Computed values

| Formula | Symmetry | System | measured | Method | Remark | Result |
|---|---|---|---|---|---|---|
| PdNiSi | F-43m | - | - | DFT-PBE | - | mean density of states in a window of roughly ±0.2 eV centred on E_F 0.592 states/eV per atom; ⟨v_F⟩ 6.823 10⁵ m/s |
| NiClI | R3m | - | - | B3LYP | - | magnetic moment per atom 0.7 μ_B/atom |
| Cu2AgSb | F-43m | - | - | DFT (LDA) | - | enthalpy of formation 0.3 eV per atom |
| ScZrGa2 | Pmmm | +1% biaxial strain in the (001) plane | - | DFT-PBEsol | - | mean density of states in a window of roughly ±0.2 eV centred on E_F 0.771 states/eV per atom; ⟨v_F⟩ 3.444 10⁵ m/s; total energy per atom referenced to zero strain 1.210 meV atom⁻¹; ⟨σ_∥⟩ (tension positive) 1.252 GPa |
| FeNi3 | R-3m | - | - | DFT-PBE | - | enthalpy of formation 0.0 eV per atom |
| rhombohedral KO3I | - | - | KO3I (monoclinic): refractive index = 1.828 (single crystal, at 589 nm, middle principal value) | PBE+D3(BJ) | - | ε_∞ (isotropic average) 4.068; long-wavelength index of refraction (isotropic average) 2.017; extraordinary minus ordinary refractive index -0.166 |
| VNbTiN3 | Imm2 | +3% uniaxial strain parallel to [100] | - | r²SCAN+rVV10 | doubtful | V/N 10 Å³/atom |
| tetradymite-type Sb2SeTe2 | R-3m | - | band gap = 0.34 eV (296 K, optical transmission) | LDA+SOC | - | calculated E_g (direct) 0.282 eV |
| GeSiCSn | R3m | - | - | DFT (LDA) | - | V/N 17 Å³/atom |
| KLaTi2O6 | Amm2 | - | - | DFT-PBE | - | lattice parameter a 7.857 Å; unit cell dimension b 5.585 Å; unit-cell edge length c 5.606 Å; crystallographic density D_x 4.992 g/cm3; mean nearest-neighbour (NN) spacing 2.063 Å; minimum first-shell coordination distance d_min of La 2.601 Å |
| Cu6PbSb | P4/mmm | - | - | MACE-MPA-0 (machine-learned potential) | without LO-TO splitting | maximum zone-center phonon frequency (no LO-TO splitting) 159 1/cm |
| Sn3Sr2BaO9 | P4/mmm | - | - | rigid-ion Morse (force field) | - | V/N 14 Å³/atom |
| Al3InO6 | R3 | - | - | DFT-PBEsol | - | lattice parameter a 4.965 Å; unit-cell edge length c 13.32 Å; crystallographic density D_x 5.111 g/cm3; mean nearest-neighbour (NN) spacing 1.898 Å |
| γ′-Fe4C | - | spin-polarized, FM | - | SCAN | - | mean density of states in a window of roughly ±0.4 eV centred on E_F 0.743 states/eV per atom; spin polarization around the Fermi energy -57.16 %; largest on-site spin moment 3.098 Bohr magnetons |
| FeAl | Pm-3m | -1.2% biaxial strain in the (001) plane | - | DFT (LDA) | - | magnetic moment per atom 0.3 μ_B/atom |
| SnCsClI2 | Pmmm | uniaxial ε_[010] = -1.5%, ε_⊥ = 0 | - | DFT-PBE | - | calculated energy gap 1.6 eV |
| Co5IrTa2 | Amm2 | ε_biax = -3.6% in the (010) plane, all other strains zero | - | DFT-PBE | - | mean density of states in a window of roughly ±0.2 eV centred on E_F 0.803 states/eV per atom |
| Al2NP | P-6m2 | - | - | PBE+D3(BJ) | - | lattice parameter a 3.659 Å; unit-cell edge length c 5.516 Å; crystallographic density D_x 2.568 g/cm3; mean nearest-neighbour (NN) spacing 2.113 Å; minimum first-shell coordination distance d_min of P 2.113 Å; longest P–neighbour distance in the first coordination sphere 2.113 Å |
| AlB5N6 | Amm2 | - | - | PBE+D3(BJ) | - | enthalpy of formation -1.0 eV per atom |
| GeP | - | sheet, +2.25% biaxial strain in its plane | - | DFT-PBEsol | - | ionization potential 5.7 eV |
| Ta3S5Te | - | isolated sheet | - | DFT (LDA) | doubtful | work function φ 5.5 eV |
| Ru4GeSi3 | R3 | -3% biaxial strain in the (0001) plane | - | DFT (r2SCAN) | - | V/N 13 Å³/atom |
| WAs2 | I4/mmm | - | - | PET-OMAD-S (machine-learned potential) | - | enthalpy of formation 0.2 eV per atom |
| Bi6AlIn5 | P-4m2 | - | - | DFT (r2SCAN) | doubtful | mean density of states in a window of roughly ±0.4 eV centred on E_F 0.213 states/eV per atom |